First-principles data

We ran DD-PBE0 on CaBiSe2Br (C2/m) (+1.5% (001) biaxial strain) and found that its calculated band gap is 2.2 eV.
We ran B3LYP on In7GaP2As6 (Pmm2) (+2% biaxial strain in the (001) plane) and found that its calculated band gap is 0.6 eV.
When CoPd2 (Immm) is calculated with PBEsol+DMFT, the calculated band gap is 0.0 eV.
We ran r2SCAN+D3(BJ)-ATM on C6H6N2OS2 (P21) (pressurized to 1 GPa) and found that its calculated band gap is 1.9 eV.
We ran B1WC on zircon ScVO4 and found that its calculated band gap is 4.1 eV. When ScVO4 (I41/amd) is measured, the optical gap is 3.49 eV (77 K, lowest band of the luminescence excitation spectrum).
We ran PBEsol on PbO (Pm-3m) and found that its calculated band gap is 0.0 eV. When PbO (phase not stated) is measured, the band gap is 1.9 eV (298 K).
We ran HSE06 on Sr3Sc2O6 (I4/mmm) and found that its calculated band gap is 4.0 eV.
We ran PBEsol on 2H-ScCuO2 (+4.5% shear deformation between [11-20] and [1-100]) and found that its calculated band gap is 2.1 eV. As measured, unstrained ScCuO2 (phase not stated) has an optical gap of 3.3 eV.
We ran PBEsol on LiNbFeSn (F-43m) (-0.5% (001) biaxial strain) and found that its calculated band gap is 0.6 eV.
When Sc4RuCo (I422) (at 8 GPa) is calculated with AM05, the calculated band gap is 0.0 eV.
We ran HSE06+D3 on TiSn3SSe7 (P3m1) (-1.5% biaxial strain in the (0001) plane) and found that its calculated band gap is 0.6 eV.
We ran PBEsol on Bi2TeO6 (Aea2) (+0.75% (001) biaxial strain) and found that its calculated band gap is 1.3 eV.
When Ni3PdInBi (P-6m2) is calculated with HSE06, the calculated band gap is 0.0 eV.
We ran HSE06 on ZnCdGe2P3As (P1) and found that its calculated band gap is 1.6 eV.
When Au2PbSb (P4/mmm) (with the lattice vectors of Au2SnSb) is calculated with LDA, the calculated band gap is 0.0 eV.
When ScInPbCl6 (P312) (with the lattice vectors of ScInPbBr6) is calculated with DSH, the calculated band gap is 5.8 eV.
When La2AgAuO4 (P-1) is calculated with DD-r2SCANH, the calculated band gap is 3.4 eV.
We ran PBEsol on Sr3Cu2Zn2As4 (P-3m1) (+2.4% (0001) biaxial strain) and found that its calculated band gap is 0.0 eV.
When MnTiF6 (Fm-3m) (-1% biaxial strain in the (111) plane) is calculated with DD-r2SCANH, the calculated band gap is 5.7 eV.
When Sc2Pd3Ag (P4mm) (+1% (001) biaxial strain) is calculated with LDA, the calculated band gap is 0.0 eV.
When HfTi3WC5 (R3m) is calculated with HSE06, the calculated band gap is 0.0 eV.
When Ti2NbSb (P4/mmm) (with the lattice vectors of Hf2NbSb) is calculated with r²SCAN, the calculated band gap is 0.0 eV.
We ran LDA on Pt4Ni3PdAu4Al4 (I4mm) and found that its calculated band gap is 0.0 eV.
We ran HSE12s on NaUO4 (R-3m) (+1.2% biaxial strain in the (0001) plane) and found that its calculated band gap is 0.0 eV.
When ZrTiSi4 (P-1) (+1.5% shear deformation between [100] and [010]) is calculated with N12-SX, the calculated band gap is 0.0 eV.
When FeB (P-6m2) (-0.75% uniaxial strain along [1-100]) is calculated with mBEEF, the calculated band gap is 0.0 eV. Experiment gives unstrained FeB (Pnma) a band gap of 0 eV (a metal, no gap).
When Bi2Te3 (P-3m1) (-1% (0001) biaxial strain) is calculated with PBE0, the calculated band gap is 1.7 eV. When unstrained Bi2Te3 (R-3m) is measured, the band gap is 0.15 eV (300 K).
When Cs3RhF6 (Fm-3m) is calculated with DD-RSH-CAM, the calculated band gap is 9.0 eV.
When HCl (I4mm) (pressurized to 1.5 GPa) is calculated with r2SCAN+rVV10, the calculated band gap is 5.3 eV.
We ran PBEsol+SOC on Li5SbO4 (C2/m) and found that its calculated band gap is 0.0 eV.
We ran LDA on TaCoNiTi (F-43m) and found that its calculated band gap is 0.0 eV.
When Ta3NbO10 (Cm) (+1.6% (001) biaxial strain, out-of-plane dimension fixed) is calculated with HSE06, the calculated band gap is 3.2 eV.